Q: What does PBE give for indium monosulfide [Pnnm]?
A: The mean atomic volume is 26.1 Å³ per atom.
In the lab, InS (Pnnm) shows a volume of 23.29 Å³/atom (diffraction).

Task: estimate the r2SCAN+U result for Ag3U4O13 [Amm2].
Answer: mean atomic volume 17.1 Å³ per atom

Task: estimate the PBE result for Y2MnS4 [Cmc2_1].
Answer: mean atomic volume 21.5 Å³ per atom

Q: What does r2SCAN+rVV10 give for Mn3Ni2Be4Tl [I4/mmm]?
A: The mean atomic volume is 12.4 Å³ per atom.